Calculations on chalcopyrite CuAlS$_{2}$ (+1% uniaxial deformation along [001]) with DFT (PBEsol) yield a volume of 18.1 Å³ per atom. When unstrained CuAlS2 (I-42d) is measured, the volume is 18.38 Å³/atom (diffraction).
Calculations on MgYScAu2 (I-4m2) with r2SCAN meta-GGA yield a density of states within about 0.2 eV of the Fermi level of 0.826 states/eV per atom.
With r2SCAN meta-GGA, we obtain for Hf2MoFe (Fm-3m) a volume of 16.7 Å³ per atom.
With vdW-DF3-opt2, we obtain for MgMoO$_{4}$ (I4$_{1}$/a) a volume of 10.9 Å³ per atom. In the lab, MgMoO4 (C2/m) shows a volume of 13.23 Å³/atom (293 K, diffraction).